Calculated properties

DFT (r2SCAN) gives Mn2ZnC (P63/mmc) (remark: the magnetic order is undecided) a maximum local magnetic moment of 2.55 μ_B, a net magnetization of 0.00 T, a Fermi-level spin polarization magnitude of 0.00 % and an E(lowest non-FM order) − E(FM) of -3 meV per magnetic atom.
DFT (r2SCAN) gives LaRu5 (P6/mmm) a maximum local magnetic moment of 1.20 μ_B, a net magnetization of 0.54 T, a Fermi-level spin polarization magnitude of 2 % and an E(lowest non-FM order) − E(FM) of 20.5 meV per magnetic atom.
r²SCAN+U gives Fe4(PO4)3 (Cc) a maximum local magnetic moment of 3.98 μ_B, a net magnetization of 0.00 T and an E(lowest non-FM order) − E(FM) of -17 meV per magnetic atom.
DFT (r2SCAN) predicts that Ta2Co21B6 (Fm-3m) has a maximum local magnetic moment of 2.11 μ_B, a net magnetization of 1.01 T, a Fermi-level spin polarization magnitude of 40 % and an E(lowest non-FM order) − E(FM) of 18 meV per magnetic atom.
DFT (r2SCAN) gives CoTi2S4 (C2/m) a maximum local magnetic moment of 1.76 μ_B, a net magnetization of 0.00 T, a Fermi-level spin polarization magnitude of 0.00 % and an E(lowest non-FM order) − E(FM) of -26 meV per magnetic atom.
r²SCAN+U gives Ca2FeRhO6 (P21/c) a maximum local magnetic moment of 3.87 μ_B, a net magnetization of 0.00 T and an E(lowest non-FM order) − E(FM) of -7 meV per magnetic atom.
DFT (r2SCAN) predicts that Cu6CrO8 (P-1) has a maximum local magnetic moment of 2.13 μ_B, a net magnetization of 0.00 T and an E(lowest non-FM order) − E(FM) of -7 meV per magnetic atom.
r²SCAN+U predicts that Cu2NiSiO5 (C2/c) has a maximum local magnetic moment of 1.69 μ_B, a net magnetization of 0.00 T and an E(lowest non-FM order) − E(FM) of -38 meV per magnetic atom.
DFT (r2SCAN) predicts that ScZnAl (Immm) (remark: the magnetic order is undecided) has a maximum local magnetic moment of 0.09 μ_B, a net magnetization of 0.03 T, a Fermi-level spin polarization magnitude of 10 % and an E(lowest non-FM order) − E(FM) of 1 meV per magnetic atom.
hybrid DFT (HSE06) predicts that K3CrO4 (potassium chromate(V)) (Fmm2) (remark: the magnetic order is undecided) has a maximum local magnetic moment of 0.77 μ_B, a net magnetization of 0.00 T and an E(lowest non-FM order) − E(FM) of 0.0 meV per magnetic atom.
hybrid DFT (HSE06) gives CrTaO4 (I41md) (remark: the magnetic order is undecided) a maximum local magnetic moment of 2.46 μ_B, a net magnetization of 0.00 T and an E(lowest non-FM order) − E(FM) of -1 meV per magnetic atom.
DFT (r2SCAN) gives NaRh2O4 (Pnma) (remark: the magnetic order is undecided) a maximum local magnetic moment of 0.27 μ_B, a net magnetization of 0.16 T, a Fermi-level spin polarization magnitude of 46 % and an E(lowest non-FM order) − E(FM) of 2 meV per magnetic atom.
DFT (r2SCAN) predicts that MnFe6Ge6 (P6/mmm) has a maximum local magnetic moment of 3.96 μ_B, a net magnetization of 1.13 T, a Fermi-level spin polarization magnitude of 13 % and an E(lowest non-FM order) − E(FM) of 7 meV per magnetic atom.
r²SCAN+rVV10 predicts that CoC6H2O4N2·4H2O (P-1) has a maximum local magnetic moment of 2.60 μ_B, a net magnetization of 0.00 T and an E(lowest non-FM order) − E(FM) of -3 meV per magnetic atom.
DFT (r2SCAN) gives Tl2CoF4 (I4/mmm) a maximum local magnetic moment of 2.57 μ_B, a net magnetization of 0.00 T and an E(lowest non-FM order) − E(FM) of -52 meV per magnetic atom.
DFT (r2SCAN) predicts that V2Ru3In (P-3m1) has a maximum local magnetic moment of 0.62 μ_B, a net magnetization of 0.13 T, a Fermi-level spin polarization magnitude of 95 % and an E(lowest non-FM order) − E(FM) of 7 meV per magnetic atom.
DFT (r2SCAN) gives Mn2Co3Ga (Cmmm) a maximum local magnetic moment of 3.30 μ_B, a net magnetization of 0.00 T, a Fermi-level spin polarization magnitude of 0.00 % and an E(lowest non-FM order) − E(FM) of -9 meV per magnetic atom.
DFT (r2SCAN) gives ThZr2Co9 (R-3m) a maximum local magnetic moment of 1.55 μ_B, a net magnetization of 0.72 T, a Fermi-level spin polarization magnitude of 41 % and an E(lowest non-FM order) − E(FM) of 30 meV per magnetic atom.
r²SCAN+U predicts that Cs2MoF6 (P-3m1) (remark: the magnetic order is undecided) has a maximum local magnetic moment of 1.12 μ_B, a net magnetization of 0.14 T and an E(lowest non-FM order) − E(FM) of 0.0 meV per magnetic atom.
DFT (r2SCAN) gives Fe15GaGe4 (P4/mmm) a maximum local magnetic moment of 2.74 μ_B, a net magnetization of 1.82 T, a Fermi-level spin polarization magnitude of 18 % and an E(lowest non-FM order) − E(FM) of 45 meV per magnetic atom.
In experiments on LiCrO2 (R-3m), the ordered moment is 2.68 μB (for Cr, neutron diffraction). hybrid DFT (HSE06) predicts that O3-lithium chromite has a maximum local magnetic moment of 2.43 μ_B, a net magnetization of 0.00 T and an E(lowest non-FM order) − E(FM) of -49 meV per magnetic atom.
r²SCAN+U gives Mn3OF5 (C2/m) a maximum local magnetic moment of 4.25 μ_B, a net magnetization of 0.00 T and an E(lowest non-FM order) − E(FM) of -13 meV per magnetic atom.
When Cr2WO6 (P42/mnm) is measured, the ordered moment is 2.1 μB (tetragonal, for Cr, neutron diffraction). hybrid DFT (HSE06) gives inverse trirutile Cr2WO6 (P42/mnm) a maximum local magnetic moment of 2.43 μ_B, a net magnetization of 0.00 T and an E(lowest non-FM order) − E(FM) of -15 meV per magnetic atom.
DFT-PBEsol gives C14 TiZn2 (P63/mmc) a maximum local magnetic moment of 0.85 μ_B, a net magnetization of 0.30 T, a Fermi-level spin polarization magnitude of 39 % and an E(lowest non-FM order) − E(FM) of 23 meV per magnetic atom.